Simulation summary

We ran PBE on zinc-blende InSb (F-43m) (remark: doubtful: it includes the strain energy of another functional's geometry) and found that its formation energy is -0.13 eV per atom. When it is measured, the formation enthalpy is -30.5 kJ/mol (298.15 K). We ran r²SCAN on Al1 N1 O4 (P3_121, #152) (remark: doubtful: it includes the strain energy of another functional's geometry) and found that its formation energy is -1.05 eV per atom. We ran r²SCAN on the sodium indium tungsten oxide NaInW2O8 (I-4, #82) and found that its formation energy is -2.20 eV per atom. We ran r²SCAN on the indium gallium nitride InGaN2 (P3m1, #156) and found that its formation energy is -0.28 eV per atom. We ran SCAN on Al1 As1 P1 Tl1 (P3m1, #156) (remark: doubtful: it includes the strain energy of another functional's geometry) and found that its formation energy is -0.20 eV per atom. We ran PBEsol on F2 In2 O5 Pb3 (I4/mmm, #139) and found that its formation energy is -1.52 eV per atom. When Nb3 Re1 S4 Se4 (P3m1, #156) is calculated with PET-OMAD-S (machine-learned potential) (remark: doubtful: it includes the strain energy of another functional's geometry), the formation energy is -0.81 eV per atom. We ran LDA on La2RuTiO6 (Fm-3m) and found that its formation energy is -3.13 eV per atom. When Cu2 Hg1 Se4 Si1 (I-4, #82) is calculated with PBEsol, the formation energy is -0.25 eV per atom. When Mg1 Mn1 O1 Te1 (Pm, #6) is calculated with PBEsol (remark: doubtful: it includes the strain energy of another functional's geometry), the formation energy is -0.97 eV per atom. We ran MACE-MPA-0+D3(BJ) (machine-learned potential) on the scandium niobium oxide ScNbO4 (P-4m2, #115) and found that its formation energy is -3.10 eV per atom. We ran PBE on Al4GeO8 (C2/m) and found that its formation energy is -2.70 eV per atom. When high quartz (SiO2) is calculated with r²SCAN, the formation energy is -3.01 eV per atom. Experimentally, SiO2 (P3221) has a formation enthalpy of -910.6 kJ/mol (298.15 K, CODATA key value). We ran WC on LiAgTaNbO6 (C2) (remark: doubtful: it includes the strain energy of another functional's geometry) and found that its formation energy is -2.26 eV per atom. We ran r²SCAN on the magnesium cadmium zinc telluride Mg3CdZn2Te6 (Pm, #6) and found that its formation energy is -0.79 eV per atom. When the cadmium aluminum niobium sulfide Cd2AlNbS6 (R3, #146) is calculated with MACE-MPA-0 (machine-learned potential), the formation energy is -0.71 eV per atom.